Calculated properties

Compound & Symmetry & System & observed & Method & Average volume per atom [Å^3/atom] \\
\hline
ordered Hf0.25Zr0.75Si & Pmmm, #47 & - & - & PET-OMAD-S (machine-learned potential) & 17 \\
cubic TiH2 & - & -2.25% biaxial strain in the (110) plane & unstrained TiH2 (Fm-3m): volume = 7.42 Å³/atom (diffraction) & PET-OMat-S (machine-learned potential) & 7 \\
ordered Ge0.375Si0.625 & P3m1, #156 & - & - & PBE & 22 \\
zinc lanthanum titanium oxide ZnLa2TiO6 & R-3, #148 & - & ZnLa2TiO6 (P21/c): volume = 12.33 Å³/atom (diffraction) & PBE & 13 \\